DFT results

| Crystal | Space group | Case | Method | Remark | Result | lab value |
|---|---|---|---|---|---|---|
| 1T-TiS2 | No. 164 | - | DFT-r2SCAN | - | V/N 20.2 Å³/atom | volume 19.14 Å³/atom (diffraction) |
| Nd2Te3 (neodymium telluride) | No. 62 | - | r2SCAN0 | 4f levels left out | theoretical E_gap 1.21 eV | Nd2Te3 (Th3P4 type, I-43d): band gap 0.6 eV |
| EuO (europium oxide) | No. 225 | - | DFT-r2SCAN | - | V/N 16.0 Å³/atom | volume 17.01 Å³/atom (diffraction) |
| hcp Mg | - | - | rVV10 | - | V/N 22.5 Å³/atom | volume 23.79 Å³/atom (diffraction) |
| Mn-Pt compound MnPt | No. 123 | - | DFT-r2SCAN | - | E_f -0.76 eV atom⁻¹ | - |
| defect pyrochlore AgSbO3 | - | - | vdW-DF2 | - | V/N 15.0 Å³/atom | volume 13.44 Å³/atom (298 K, diffraction) |
| tetragonal Cr5Si3 | - | - | DFT-PBE | - | E_f -0.30 eV atom⁻¹ | formation enthalpy -64 kcal/mol (298 K) |
| NaGe3P3 | No. 26 | - | vdW-DF-cx | - | theoretical E_gap 1.05 eV | optical gap 2.06 eV (at an unstated temperature, by diffuse reflectance) |
| zircon-type ScPO4 | I41/amd | - | AM05 | - | lattice constant a 6.607 Å; lattice constant c 5.775 Å | a = 6.571, c = 5.789 Å (xenotime (zircon-type) tetragonal, 300 K, powder XRD) |
| PbCu2O2 (lead copper oxide) | No. 15 | at the r²SCAN equilibrium geometry | r2SCANh | - | theoretical E_gap 1.48 eV | band gap 1.7 eV (powder, optical measurement) |
| W5B21 (tungsten boride) | No. 176 | - | r2SCANh | - | E_f -0.23 eV atom⁻¹ | - |
| Cu-Mn-In compound Cu2MnIn | No. 225 | - | MS2 | - | net magnetization 0.99 μB per atom | saturation moment per atom 1 μB |